DFT results

* Ba2 In1 O6 Sb1 [P4/mmm]: HSE06 computed energy band gap 1.1 eV
* CsCl-type RuGa: optB88-vdW (remark: without LO-TO splitting) ω_max(Γ) 205 cm⁻¹
* manganese boride Mn3B4 [Immm], -1.6% isotropic strain within the (100) plane: r²SCAN net spin moment 0.9 Bohr magnetons per atom
* cubic Laves phase PuRu2: SOGGA cell volume per atom 17 Å^3/atom [expt.: volume 17.38 Å³/atom (diffraction)]
* NiSi2 [Fm-3m], +0.75% biaxial strain in the (001) plane: GFN1-xTB (tight binding) E_strained − E_unstrained -0.131 meV per atom, direction-averaged in-plane stress σip (positive for tension) -0.004 GPa
* Cd4 Hg1 Mg1 Se4 Te2 [Pmm2]: optB88-vdW cell volume per atom 32 Å^3/atom
* intermetallic MoAl5 [R-3c]: PBEsol cell volume per atom 15 Å^3/atom [expt.: volume 15.47 Å³/atom (diffraction)]
* scandium zinc antimonide Sc2ZnSb4 [P-4m2]: r²SCAN computed energy band gap 0.0 eV